Calculated properties

DFT (PBE) run on LiInSe2(010) (Pna21, orthorhombic), 12.8 Å film finished: surface energy = 0.34 J/m²
MACE-MPA-0 (machine-learned potential) run on YLuO3 (C2/m, monoclinic) finished: shear modulus (Hill average) = 50.66 GPa, Young's modulus (Hill average) = 136.9 GPa, highest zone-centre vibration of the computed cell = 579.7 cm⁻¹, energy of mixing from Y2O3 and Lu2O3 in the P-3m1 structure = 6.289 meV/atom, Poisson's ratio (Hill average) = 0.351, longitudinal speed of sound in a polycrystal = 5.323 km/s
DFT (PBE) run on Mo4Al2CN (P-3m1, trigonal), Zn at the Al position, 25% Zn finished: density of states within about 0.4 eV of the Fermi level = 0.705 states/eV per atom
DFT (PBEsol) run on AlSb(110) (F-43m, cubic), 6.5 Å film finished: work function = 4.97 eV [experiment: work function 4.86 eV (single crystal, (110) face, p-type, cleaved facet)]
SevenNet-l3i5 (machine-learned potential) run on BiSb3O2S4, sheet finished: energy of mixing from Sb2OS2 and Bi2OS2 as such sheets = 17.46 meV/atom
MACE-MPA-0 (machine-learned potential) run on WGeSi (I4mm, tetragonal) (remark: without LO-TO splitting) finished: highest zone-center phonon frequency = 302 cm⁻¹
r2SCAN meta-GGA run on Ni3Sn(100) (Pmmn, orthorhombic), 6.3 Å film (remark: doubtful: it includes the strain energy of another functional's geometry) finished: surface energy = 1.58 J/m²
DFT (PBE) run on φ-AgIn2(101), 6.7 Å film finished: mean distance to the nearest neighbour = 2.888 Å, distance between the film's outermost nuclei = 5.325 Å, shortest distance between two atoms = 2.861 Å
DFT (PBEsol) run on BSb (F-43m, cubic) finished: calculated band gap = 0.70 eV
DFT (PBE) run on B2 MgY finished: formation energy = -0.11 eV per atom [experiment: formation enthalpy -0.1306 eV/atom (powder)]
WC run on Li2CaAg3 (P-3m1) finished: density of states within about 0.4 eV of the Fermi level = 0.375 states/eV per atom
DFT (PBEsol) run on InBAs2(11-20) (R3m, rhombohedral), 3.8 Å film finished: ionization potential = 5.33 eV